Simulation summary

DFT-PBE predicts that titanium orthosilicate (F$\bar{4}$3m) (remark: without LO-TO splitting) has a highest zone-center phonon of 1054 cm-1.
DFT-PBEsol predicts that thorium titanate (C2/c) (remark: without LO-TO splitting) has a highest zone-center phonon of 721 cm-1. In the lab, ThTi2O6 (brannerite (monoclinic), C2/m) shows a highest zone-centre phonon of 765 cm⁻¹ (ceramic, Raman spectroscopy).
MACE-MPA-0 (machine-learned potential) gives BaCaPb2O6 (No. 123) (remark: without LO-TO splitting) a highest zone-center phonon of 673 cm-1.
DFT-r2SCAN gives HgMoTa$_2$ (Fm$\bar{3}$m) (at p = 4 GPa) (remark: without LO-TO splitting) a highest zone-center phonon of 203 cm-1.
PET-OMat-S (machine-learned potential) predicts that NiFe (Pm-3m) (remark: without LO-TO splitting) has a highest zone-center phonon of 223 cm-1.
PBE+D3(BJ) predicts that BiAsSe2Te (R3m) (on the lattice of BiSbSe2Te) (remark: without LO-TO splitting) has a highest zone-center phonon of 183 cm-1.
PET-OMat-S (machine-learned potential) predicts that Ag$_2$Li (P$\bar{3}$m1) (remark: without LO-TO splitting) has a highest zone-center phonon of 359 cm-1.
DFT-PBEsol gives AsBInP (Pmn2$_1$) (remark: without LO-TO splitting) a highest zone-center phonon of 683 cm-1.
PET-MAD-S 1.6 (machine-learned potential) gives MoRu (P$\bar{6}$m2) (remark: without LO-TO splitting) a highest zone-center phonon of 148 cm-1.
SevenNet-0 (machine-learned potential) predicts that K$_4$O$_5$Te (P$\bar{1}$) (remark: without LO-TO splitting) has a highest zone-center phonon of 638 cm-1.
DFT-PBE gives rhombohedral antimony (R$\bar{3}$m) (ε = -2.25% along [1$\bar{1}$00], all other strain components zero) (remark: without LO-TO splitting) a highest zone-center phonon of 146 cm-1. Experiment gives Sb (R-3m) a highest zone-centre phonon of 150 cm⁻¹ (at room temperature, by Raman spectroscopy, on crystalline antimony of 99.999% purity).
rev-vdW-DF2 predicts that copper(II) bromide (P$\bar{3}$m1) (remark: without LO-TO splitting) has a highest zone-center phonon of 159 cm-1.